{"formula": "Mo1 N2 Ti1", "sg": "No. 156", "case": "neutral N vacancy (site 1 of 4), vs. pure elements, 32 atoms/cell", "xc": "PBEsol", "formation energy [eV]": 3.7}
{"formula": "Se4 Sn1 Ti1", "sg": "No. 10", "case": "2D slab, 1-layer slab", "xc": "r2SCAN", "density of states within about 0.2 eV of the Fermi level [states/eV per atom]": 0.216}
{"formula": "ordered Hf₀.₂₅Zr₀.₇₅N", "sg": "No. 221", "xc": "r2SCAN", "density of states within about 0.4 eV of the Fermi level [states/eV per atom]": 0.320, "shear modulus (Hill average) [GPa]": 160.4, "Young's modulus (Hill average) [GPa]": 402.0, "energy of mixing from HfN and ZrN in the Fm-3m structure [meV/atom]": 3.274, "Poisson's ratio (Hill average)": 0.253, "longitudinal speed of sound in a polycrystal [km/s]": 7.404}
{"formula": "Rh3Si2", "sg": "P-3m1", "case": "Pt substituting for Rh (12-fold site), 1 in 18", "xc": "r²SCAN+rVV10", "density of states within about 0.4 eV of the Fermi level [states/eV per atom]": 0.211}
{"formula": "NiPS3", "sg": "C2/m", "xc": "mBJ", "largest spin moment on one atom [μB]": 1.515, "measured": "ordered moment 1.05 μB (monoclinic layered honeycomb, for Ni, quoted from earlier experiment)"}
{"formula": "H6 Mg2 Os1", "sg": "No. 225", "case": "Na-for-Mg substitution, 1 out of 8", "xc": "vdW-DF-C09", "net spin moment of the cell [μB]": 1, "largest spin moment on one atom [μB]": 0.211}
{"formula": "1T-HfS2", "sg": "P-3m1", "case": "sheet, 1 layer", "xc": "PBE+D3(BJ)", "mean electron effective mass [m_e]": 0.41}
{"formula": "ordered W₀.₅Mo₀.₅Te₂", "sg": "No. 59", "case": "2D slab, 1-layer slab", "xc": "HSE06@PBE", "calculated smallest direct gap [eV]": 1.497}
{"formula": "Co2 Ni1 Pd1", "sg": "No. 47", "xc": "SevenNet-0 (machine-learned potential)", "lowest optical phonon at the zone centre (negative if imaginary) [cm⁻¹]": 96.74}
{"formula": "zinc-blende aluminum arsenide(110) surface", "case": "18.2 Å thick film", "xc": "PBE", "ionization energy [eV]": 5.3, "measured": "AlAs (F-43m): ionisation energy 6 eV"}
{"formula": "RhCoAs", "sg": "Pnma", "case": "(010) surface, 5.7 Å film", "xc": "PBE", "mean distance to the nearest neighbour [Å]": 2.379, "distance between the film's outermost nuclei [Å]": 4.056, "shortest distance between two atoms [Å]": 2.318}
{"formula": "C1 Hf2 N1", "sg": "No. 166", "case": "neutral N antisite on the C site, calculated in a cell of 28 atoms", "xc": "PBEsol", "mean outward shift of the defect site's first shell of neighbours [Å]": 0.013, "largest shift of a host atom [Å]": 0.014}
{"formula": "Cd4HgTe2Se3", "sg": "Cm", "xc": "r2SCAN", "volume [Å³/atom]": 31}
{"formula": "C3 Hf2 Ti1(010) surface", "sg": "No. 71", "case": "9.0 Å thick film", "xc": "r2SCAN", "work function [eV]": 4.2}
{"formula": "epsilon-molybdenum trioxide", "case": "2D slab, 2-layer-thick film", "xc": "rev-vdW-DF2", "mean distance to the nearest neighbour [Å]": 1.769, "height between the outermost atoms [Å]": 13.49, "mean spacing of the layers [Å]": 7.184}
{"formula": "half-Heusler ZrCoSb(110) surface", "sg": "No. 216", "case": "10.8 Å thick film", "xc": "PBEsol", "calculated band gap [eV]": 0.0}